Computed values

Within PBEsol, Ir5Ni3Ge4 (space group Pmm2) (at 6 GPa) is found to have a cell volume per atom of 13 Å³/atom.

Experiment gives unstrained SiO2 (P6222) a volume of 13.23 Å³/atom (diffraction). Within PBE+D3(BJ), high quartz (SiO2) (+2% biaxial strain in the (0001) plane) is found to have a cell volume per atom of 14 Å³/atom.

trigonal GaAl2As3 (space group P3m1) was studied in LDA, where its cell volume per atom equals 22 Å³/atom.

orthorhombic CsRbGeBrI5 (space group Imm2) was studied in PBEsol, where its cell volume per atom equals 39 Å³/atom.

Within EAM (force field), tetragonal TiTaMoCo9 (space group P4mm) is found to have a cell volume per atom of 12 Å³/atom.

Within r2SCAN, monoclinic Ni3Pd3Sn2 (space group Pm) is found to have a cell volume per atom of 14 Å³/atom.

Within SevenNet-l3i5 (machine-learned potential), hexagonal SiSbAsO7 (space group P6_3) (at 10 GPa) is found to have a cell volume per atom of 13 Å³/atom.

Within PBE, rhombohedral In2GaAlSb4 (space group R3m) is found to have a cell volume per atom of 33 Å³/atom.